Compound & Symmetry & Case & Functional & Result & measured \\
\hline
SrBaSiS₄ & P2₁/m & - & r2SCAN+rVV10 & bulk elastic modulus 39 GPa & - \\
NiO & Fm-3m & u: 6.0, double counting: following, bands: r2scan, kelvin: 600 & r2SCAN+DMFT at 600 K with U = 6 eV, paramagnetic & computed paramagnetic-phase band gap from dynamical mean-field theory 3.7 eV; maximum single-axis long-lived local moment of the paramagnetic phase from DMFT 1.84 μB; largest DMFT instantaneous on-site magnetic moment (z component) 1.88 μB & NiO (rock salt, Fm-3m): band gap = 4.1 eV (ceramic, diffuse reflectance spectroscopy) \\